Task: estimate the GFN1-xTB (tight binding) result for hexagonal diamond Si (space group P63/mmc).
Answer: modulus of rigidity (Hill average) 44.78 GPa, aggregate Young's modulus Y (VRH) 113.8 GPa, elastic stiffness coefficient c11 150.7 GPa, elastic stiffness coefficient c12 53.46 GPa, elastic stiffness coefficient c13 41.77 GPa and elastic stiffness coefficient c33 171.1 GPa
Experiment gives Si (Fd-3m) a shear modulus of 65.97 GPa (298 K) and a Young's modulus of 160 GPa (300 K, nominal value).

Task: estimate the r2SCAN+rVV10 result for a sheet of Cr2IBr5 (-2% biaxial strain in its plane).
Answer: net magnetic moment μ 0.75 μB per atom

Task: estimate the PBEsol+D3(BJ) result for MgS (space group P3m1) (-1% biaxial strain in the (0001) plane).
Answer: average volume per atom 22.2 A^3/atom
Experimentally, unstrained MgS (Fm-3m) has a volume of 17.61 Å³/atom (diffraction).

Task: estimate the LDA result for Ca2TiSnO6 (space group P4/mmm) (remark: doubtful).
Answer: effective mass of electrons 1.63 m₀